Computed values

According to hybrid DFT (HSE06), hexagonal CSi [P-6m2] (-2% uniaxial deformation along [0001]) has a calculated VBM–CBM gap of 2.52 eV. Experiment gives unstrained CSi (6H, P63mc) a band gap of 3.0 eV (UV-Vis-NIR transmission). According to hybrid DFT (HSE06), cubic Br6CaCs2Sr [Fm-3m] has a calculated lowest direct bandgap of 5.460 eV. According to DFT-PBEsol, HfTiSnO6 [P312] has a mean atomic volume of 11.4 Å3/atom. At the DFT-PBEsol level, tetragonal CdHg2S4Zn [I-42m] shows a bulk elastic modulus of 65 GPa. According to PET-OMAD-S (machine-learned potential), AlBP2 [R3m] has a mean atomic volume of 15.8 Å3/atom. According to DFT-PBEsol, rhombohedral Au3NbSe3Te [R3m] (remark: doubtful) has a mean electronic dielectric constant ε∞ of 9.568 and a n_avg (long-wavelength limit, mean over directions) of 3.093. At the DFT (r2SCAN) level, tetragonal AgBa2CCo [P4/mmm] (external pressure of 1.5 GPa) shows a relative change in volume ΔV/V0 of -2.722 %. At the DFT-PBEsol level, rhombohedral BiBr6KNa2 [R3] ((0001)-plane biaxial strain: +1.6%) shows a calculated VBM–CBM gap of 3.53 eV.